Simulation summary

r²SCAN predicts that In3O2Y6 (space group I4/mmm, #139) has a D_calc of 5.58 g cm⁻³, an energy relative to the most stable decomposition products of 88 meV/atom, an E_coh per atom of 4.91 eV atom⁻¹ and a density of states at the Fermi energy of 0.41 per eV per atom.
HSE06 gives Mg2RhHfTaO8 (space group C2) a theoretical direct gap Eg^dir of 3.95 eV, a D_calc of 6.93 g cm⁻³ and an energy relative to the most stable decomposition products of 78 meV/atom.
r²SCAN gives chalcopyrite copper indium ditelluride a volume per atom of 30.3 A^3/atom. In the lab, it shows a volume of 29.33 Å³/atom (diffraction).
r2SCAN+rVV10 gives Bi2CrO14V2W (space group P-1, #2) a formation energy per atom of -2.05 eV atom⁻¹.